DFT (r2SCAN) run on YZrFeAl3 in #160 (remark: without LO-TO splitting) finished: highest Γ-point phonon frequency = 416 1/cm
DFT (PBEsol) run on Mn2AlGe in I4mm finished: ΔH_f = -0.23 eV atom⁻¹
AM05 run on Ag5Pb in R32 finished: DOS within ~0.2 eV of E_F = 0.269 states/eV per atom
DFT (r2SCAN) run on RbGeSbBr6 in #149, +2% strain along [0001], no Poisson relaxation finished: elastic strain energy = 0.478 meV per atom, applied uniaxial stress (σ > 0 for tension) = 0.196 GPa
WC run on vanadium monoselenide in #194, -1% strain applied along the [0001] axis (remark: not the ground state) finished: DOS within ~0.2 eV of E_F = 0.943 states/eV per atom, avg. Fermi velocity v_F = 2.406 10⁵ m/s, electron spin polarization in an energy window around E_F = 58.09 %, maximum spin magnetic moment on a single atom = 2.228 μB
OFR2 run on Ti6InSn2 in #189 finished: ΔH_f = -0.20 eV atom⁻¹
DFT (r2SCAN) run on zinc(II) selenide in #160, +2% (0001) biaxial strain finished: minimum optical phonon frequency ω_min at the Γ point (imaginary modes negative) = 45.00 1/cm
DFT (r2SCAN) run on RbVOBr4 in #5 finished: theoretical VBM–CBM gap = 0.96 eV
DFT (r2SCAN) run on MgScZnGa in #47 (remark: without LO-TO splitting) finished: highest Γ-point phonon frequency = 279 1/cm
BLYP run on Li2NiO2 in #164 finished: mean atomic volume = 8.8 Å³/atom [experiment: Li2NiO2 (Immm): volume = 9.39 Å³/atom (diffraction)]
DFT (r2SCAN) run on CsK2TlCl4 in P2/m finished: CBM effective mass = 0.72 m₀
hybrid DFT (HSE06) run on ordered LaAl0.5Ga0.5 in #38, keeping the La2AlSi lattice finished: DOS within ~0.2 eV of E_F = 0.628 states/eV per atom, avg. Fermi velocity v_F = 2.708 10⁵ m/s